Simulation summary

SnPSe3 (space group P21/c), -3% uniaxial strain along [100], other dimensions held by PBE -> theoretical direct gap Eg,dir 1.302 eV [lab value: unstrained SnPSe3 (P21/c): band gap = 1.73 eV (single crystal)]
orthorhombic In2Mn2Ga2O9 (space group Pbam) by PBE+U -> cell length a 7.708 Å, b-axis lattice constant 7.898 Å, c-axis length 5.979 Å
rutile germanium dioxide by PET-OMat-S (machine-learned potential) -> volume 10 A^3/atom [lab value: volume = 9.26 Å³/atom (diffraction)]
trigonal Ge3Si5 (space group P3m1), -1.5% biaxial strain in the (0001) plane by HSE06 -> theoretical electronic band gap 0.9 eV
monoclinic GeSiO4 (space group C2), +1% biaxial strain in the (010) plane by PBE -> strain energy 0.712 meV atom⁻¹, direction-averaged in-plane stress σip (positive for tension) 0.919 GPa
orthorhombic ScVSi2 (space group Pmn2_1), +2% biaxial strain in the (001) plane by PBE -> volume 16 A^3/atom
PdNb2Te6, 2D form by r²SCAN -> cell length a 3.602 Å, b-axis lattice constant 20.28 Å, average distance from each atom to its closest neighbor 2.723 Å, out-of-plane distance between the outermost atoms 4.237 Å, shortest center-to-vertex distance in the Nb coordination polyhedron 2.821 Å, distance from niobium to the furthest atom in its first coordination sphere 2.962 Å
Ga3AlP3Sb (space group P3m1) by SCAN -> volume 22 A^3/atom
trigonal Al3As2P (space group P3m1) by PBE+D3 -> effective mass of electrons 0.32 m_0
vacancy-ordered double perovskite Cs2PtCl6 (space group Fm-3m) by PBEsol -> εs 6
tetragonal BaIn2Si2 (space group P4mm) by PW91 (remark: doubtful) -> electronic density of states near the Fermi level (within about 0.2 eV) 0.207 states/eV per atom
rhombohedral hafnium titanate (space group R-3m) by PBEsol -> volume 10 A^3/atom
orthorhombic CoFe (space group Cmmm) by LDA -> E_f 0.1 eV per atom
tetragonal MnCoNi6 (space group P4/mmm), +1.5% shear strain between [100] and [001] by MACE-MPA-0 (machine-learned potential) -> strain energy 1.007 meV atom⁻¹, shear stress 1.918 GPa
cubic TiRuAgAl (space group F-43m) by PET-OMAD-S (machine-learned potential) -> lowest zone-centre optic mode frequency (negative when imaginary) 130.9 1/cm
rhombohedral CaPdF6 (space group R-3), -1% biaxial strain in the (0001) plane by PBEsol -> theoretical direct gap Eg,dir 2.142 eV
Mo2Se2TeS, 2D form, +3% biaxial strain in its plane by CHGNet 0.3.0 (machine-learned potential) -> strain energy 7.036 meV atom⁻¹, avg. in-plane σ2D (tension > 0) 0.847 N/m
orthorhombic AgCd2InS4 (space group Pmn2_1) by PBEsol -> volume 24 A^3/atom
orthorhombic titanium monosilicide (space group Cmmm), +1.6% uniaxial strain along [001] by PBE -> electronic density of states near the Fermi level (within about 0.2 eV) 0.587 states/eV per atom, strain energy 1.894 meV atom⁻¹, uniaxial tensile stress (negative in compression) 2.509 GPa
monoclinic As3Sb (space group Pm), at 0.5 GPa by PET-OMAD-S+D3(BJ) (machine-learned potential) -> volume 22 A^3/atom
tetragonal iron diantimonide (space group I4/mcm) by PBEsol (remark: not the ground state) -> E_f 0.1 eV per atom [lab value: FeSb2 (Pnnm): formation enthalpy = -15.1 kJ/mol (298 K)]
monoclinic Al6P4SbAs (space group Pm) by PBEsol -> hole effective mass (harmonic mean over directions) 0.308 m_0
tetragonal TaNiGa2 (space group I4/mmm), on the lattice of TaNiAl2 by PBEsol -> electronic density of states near the Fermi level (within about 0.2 eV) 1.054 states/eV per atom, Fermi velocity averaged over the Fermi surface 2.419 10⁵ m/s, maximum spin magnetic moment on a single atom 0.000 Bohr magnetons
Heusler MnNi2Sb (space group Fm-3m) by PBE -> total magnetic moment per atom 1.0 μ_B/atom [lab value: saturation moment per atom = 0.88 μB (L21, spontaneous magnetisation at 4.2 or 5 K)]
Mo2SeTe3 (space group P3m1) by PET-MAD-S 1.6 (machine-learned potential) (remark: doubtful: it includes the strain energy of another functional's geometry) -> E_f -0.4 eV per atom
rock-salt tin monosulfide (space group Fm-3m) by PBEsol -> volume 24 A^3/atom [lab value: volume = 24.39 Å³/atom (diffraction)]
Ta6SnGe (space group Pm-3) by PBE -> electronic density of states near the Fermi level (within about 0.2 eV) 1.133 states/eV per atom
rhombohedral NaAsS2 (space group R-3m), at 4.5 GPa by PBE+D3 -> C33 103.5 GPa, C44 47.92 GPa
rhombohedral Na5Cl4Br (space group R-3m), -2.25% biaxial strain in the (0001) plane by PBEsol0 -> theoretical electronic band gap 6.1 eV
Sr2LuV3O8 (space group P4mm) by PBE+U -> maximum spin magnetic moment on a single atom 1.870 Bohr magnetons
tetragonal In5P2Sb3 (space group I-4m2) by SevenNet-0 (machine-learned potential) -> E_f -0.1 eV per atom
monoclinic Ta3CN2 (space group C2/m), +0.5% uniaxial strain along [100] by r²SCAN -> cell length a 10.13 Å, b-axis lattice constant 4.371 Å, c-axis length 6.287 Å, mass per unit volume 14.78 g cm⁻³, average distance from each atom to its closest neighbor 2.178 Å, shortest center-to-vertex distance in the Ta coordination polyhedron 2.154 Å